Calculated properties

## MnIrCoPb (space group F-43m), at a pressure of 12 GPa
PBEsol results
V/N: 14.2 Å³/atom

## Ta6CN2 (space group P-31m)
HISS+SOC results
V/N: 13.2 Å³/atom

## ZrAs2O6F2 (space group P-3m1), at a pressure of 6 GPa
HSE06+D3 results
V/N: 12.3 Å³/atom

## BaPb3SbSe2Br (space group Immm)
HSE06 results
V/N: 33.8 Å³/atom

## TaNb6Pd (space group Pm-3)
r2SCAN+SOC results
V/N: 17.9 Å³/atom

## Cr2ZnB (space group P6_3/mmc)
r2SCAN results
V/N: 11.3 Å³/atom

## GaMoO4F (space group P4/nmm), at a pressure of 8 GPa
SevenNet-0 (machine-learned potential) results
V/N: 12.7 Å³/atom

## MgZn5O6 (space group P-3m1), [0001] axis strained uniaxially by +1%
MACE-MPA-0 (machine-learned potential) results
V/N: 10.1 Å³/atom

## Cs4AgAuPAs (space group Cm)
PET-MAD-S 1.6 (machine-learned potential) results
V/N: 35.8 Å³/atom

## cubic CsK2Sb, biaxially strained by -1% in the (001) plane
PET-OMat-S+D3(BJ) (machine-learned potential) results
V/N: 38.9 Å³/atom

## Ag3Cu (space group Pm-3m)
EAM (force field) results
V/N: 16.0 Å³/atom

## Si2SO3 (space group C2)
GAM results
V/N: 16.8 Å³/atom

## 33R-SiC (space group R3m)
SG4 results
V/N: 10.3 Å³/atom
measured: SiC (P3m1): volume = 10.35 Å³/atom (diffraction)

## BaSrFe4P4 (space group Cmmm)
PET-OMAD-S (machine-learned potential) results
V/N: 16.6 Å³/atom

## LuAlWO6 (space group P312)
PET-MAD-S 1.6 (machine-learned potential) results
V/N: 11.4 Å³/atom

## RbKCaH4 (space group I4mm)
PET-MAD-S 1.6 (machine-learned potential) results
V/N: 20.4 Å³/atom

## HfCuGeSi (space group P4/nmm)
r2SCAN+SOC results
V/N: 15.6 Å³/atom

## CV2 (space group P-3m1), [0001] axis strained uniaxially by +1%
PET-OMat-S (machine-learned potential) results
V/N: 11.0 Å³/atom
measured: unstrained CV2 (Pbcn): volume = 10.99 Å³/atom (diffraction)

## MgCdZnS3 (space group P6_3mc)
r2SCAN+rVV10 results
V/N: 22.3 Å³/atom

## Cd4Hg2S4TeSe (space group P1), biaxially strained by +4.5% in the (001) plane
r2SCAN results
V/N: 29.0 Å³/atom

## Ga3AlP2As2 (space group R3m)
r2SCAN results
V/N: 21.5 Å³/atom

## Hf3TiBi2P2 (space group P3m1)
r2SCAN results
V/N: 20.6 Å³/atom

## RbLaIn2Cl6 (space group R3), biaxially strained by +1.6% in the (10-10) plane
r2SCAN+rVV10+SOC results
V/N: 33.1 Å³/atom

## SrLaAgSe3 (space group Cmcm)
PBEsol results
V/N: 26.5 Å³/atom

## PdGeS4 (space group P2/m), at a pressure of 2 GPa
rVV10 results
V/N: 19.2 Å³/atom

## ZrWCoSi2 (space group I-4m2), -1.5% biaxial strain in the (110) plane
HSE06 results
V/N: 15.0 Å³/atom

## Zn2HfO4 (space group C2/m), biaxially strained by +1% in the (010) plane
r2SCAN+D3(BJ)-ATM results
V/N: 12.7 Å³/atom

## CdZn3O4 (space group Amm2)
SevenNet-0 (machine-learned potential) results
V/N: 14.1 Å³/atom

## Ga5AlN6 (space group P3m1)
r2SCAN results
V/N: 11.2 Å³/atom

## Sr2AlNbO6 (space group Fm-3m)
r2SCAN+D3(BJ)-ATM results
V/N: 11.7 Å³/atom

## K2ZnSiS4 (space group I-4)
mBEEF results
V/N: 25.1 Å³/atom

## wurtzite BAs (space group P63mc)
r2SCAN results
V/N: 13.7 Å³/atom
measured: BAs (F-43m): volume = 13.63 Å³/atom (diffraction)